Ga₃NP₂ [Imm2] was studied in HSEsol, where its calculated minimum direct energy gap equals 1.145 eV. Within HSEsol, CdSnTe₂ [P3m1] (-1.5% biaxial strain in the (0001) plane) is found to have a calculated minimum direct energy gap of 0.403 eV. AgNCO [Cmcm] (-2% biaxial strain in the (100) plane) was studied in GLLB-SC, where its calculated minimum direct energy gap equals 3.925 eV. MoSeTe [R3m] (+3% biaxial strain in the (0001) plane, other dimensions held) was studied in HSE06, where its calculated minimum direct energy gap equals 1.541 eV. Within LDA, Al₅P₂As₂Sb [R3m] is found to have a calculated minimum direct energy gap of 0.698 eV. TaNO [C2/m] (+1.2% biaxial strain in the (100) plane) was studied in DD-r2SCANH, where its calculated minimum direct energy gap equals 3.805 eV. Measurements on unstrained TaNO (C2/m) find a smallest direct gap of 2.59 eV (powder, optical). BiOF [P3m1] was studied in HSE06+D3, where its calculated minimum direct energy gap equals 4.004 eV. Experiment gives BiOF (P4/nmm) a band gap of 3.4 eV. ZnGa2GeO6 [P-3m1] was studied in PBEsol+U+D3(BJ) (remark: doubtful: the gap is so narrow that the bands may be crossed or inverted), where its calculated minimum direct energy gap equals 0.053 eV. Within r²SCAN, Zn₂HgMg₂Te₅ [R3m] (at 2 GPa) is found to have a calculated minimum direct energy gap of 1.171 eV. Within HSE06, GaIn₃P₂Sb₂ [C2] is found to have a calculated minimum direct energy gap of 0.841 eV. Within TASK, GaRbSbH [P3m1] is found to have a calculated minimum direct energy gap of 1.522 eV. Within HSE06, α-GaCuO₂ is found to have a calculated minimum direct energy gap of 3.793 eV. In the lab, GaCuO2 (Pna21) shows a band gap of 1.47 eV (powder, diffuse reflectance absorption edge). Within HSE06, B1 CaO (+4.5% shear strain between [110] and [001]) is found to have a calculated minimum direct energy gap of 5.592 eV. Measurements on unstrained CaO (Fm-3m) find a smallest direct gap of 7.08 eV (assigned to Γ though others put the least direct gap at X, at an unstated temperature). Within r2SCAN+D3(BJ), Na₃TeF [Pm3̄m] (-0.8% biaxial strain in the (001) plane) is found to have a calculated minimum direct energy gap of 3.447 eV. Within M11-L, Al₃PAsSb [P3m1] (+2.4% biaxial strain in the (11-20) plane) is found to have a calculated minimum direct energy gap of 1.089 eV. Within DD-r2SCANH, Bi₂Au₃Rb₂Cs [R3̄m] is found to have a calculated minimum direct energy gap of 1.798 eV. Within r2SCAN0+SOC, Sn₂CaK₂S₄ [C2/m] (+3.6% biaxial strain in the (100) plane) is found to have a calculated minimum direct energy gap of 2.376 eV. ilmenite-type TiSnO₃ [R3̄] was studied in HSE06 (remark: doubtful: it relaxed to a cell whose proportions differ from the given one's by over 8%), where its calculated minimum direct energy gap equals 3.055 eV. ZnO [P3m1] was studied in HSE06, where its calculated minimum direct energy gap equals 2.437 eV. When ZnO (P63mc) is measured, the band gap is 3.2 eV (bulk). Within LAK, Al₅InAs₄Sb₂ [P3m1] is found to have a calculated minimum direct energy gap of 0.206 eV. Within HSE06, Li5InF8 [I-4m2] is found to have a calculated minimum direct energy gap of 7.769 eV and a harmonic mean of the directional hole effective masses of 3.463 mₑ. MgCa₅SSe₅ [Cm] was studied in evGW@r2SCAN, where its calculated minimum direct energy gap equals 4.860 eV. Within r²SCAN, bixbyite In₂O₃ (+3% biaxial strain in the (111) plane) is found to have a calculated minimum direct energy gap of 1.453 eV. In the lab, unstrained In2O3 (cubic, Ia-3) shows a band gap of 2.8 eV. BaZnOSe [Cmcm] was studied in EV93, where its calculated minimum direct energy gap equals 2.395 eV.